tetragonal NaAlGe [P4/nmm], (100)-oriented surface, 10.5 Å film / RPBE / E$_{vac}$ − E$_{F}$ 3.41 eV
orthorhombic ZrTiSi$_{4}$ [Amm2], (010)-oriented surface, 7.2 Å film / r2SCAN / E$_{vac}$ − E$_{F}$ 4.42 eV
rhombohedral TaSiC$_{2}$ [R3m], (11-20)-oriented surface, 9.6 Å film / PBE / E$_{vac}$ − E$_{F}$ 4.07 eV
cubic cobalt [Fm-3m], (110)-oriented surface, 8.7 Å film / PBE / E$_{vac}$ − E$_{F}$ 4.43 eV; vs expt.: Co (fcc, Fm-3m): work function 5 eV
B27 titanium monosilicide, (100)-oriented surface, 13.1 Å film / PBE / E$_{vac}$ − E$_{F}$ 2.94 eV
monoclinic WMoS$_{2}$Te$_{2}$ [Cm], 2D sheet, 2 layers / r²SCAN+rVV10 (remark: doubtful) / E$_{vac}$ − E$_{F}$ 3.32 eV
hexagonal niobium diselenide [P6$_{3}$/mmc], 2D sheet, 1 layer / LDA / E$_{vac}$ − E$_{F}$ 5.77 eV; vs expt.: NbSe2 (P63/mmc): work function 5.9 eV
antimony, (11-20) slab, about 9 Å thick, with As for the outermost Sb / PW91 / E$_{vac}$ − E$_{F}$ 4.54 eV
PdCoO$_{2}$ delafossite, (11-20)-oriented surface, 7.0 Å film / LDA / E$_{vac}$ − E$_{F}$ 4.93 eV; vs expt.: PdCoO2 (R-3m): work function 7.8 eV (single crystal, (0001) face, scanning tunnelling microscopy)
ThHg$_{2}$, (11-20) slab, about 7 Å thick / r²SCAN+SOC / E$_{vac}$ − E$_{F}$ 4.16 eV
Hf3TiC4 [R-3m], (11-20) surface, 6.4 Å film / PBE / E$_{vac}$ − E$_{F}$ 3.26 eV
CoAl4 [I4/m], (001) surface, 5.7 Å film / optB88-vdW / E$_{vac}$ − E$_{F}$ 4.34 eV
PtNiGeSi [P21], (100) surface, 4.9 Å film / r2SCAN / E$_{vac}$ − E$_{F}$ 4.76 eV
monoclinic AuIn$_{4}$ [C2/m], (100)-oriented surface, 6.1 Å film / PBEsol / E$_{vac}$ − E$_{F}$ 4.02 eV
rhombohedral NiAl$_{6}$ [R-3m], (11-20)-oriented surface, 7.0 Å film / r2SCAN / E$_{vac}$ − E$_{F}$ 4.20 eV
cubic molybdenum [Im-3m], (001)-oriented surface, 11.0 Å film / LDA / E$_{vac}$ − E$_{F}$ 4.24 eV; vs expt.: work function 4.4 eV (single crystal, (001) face)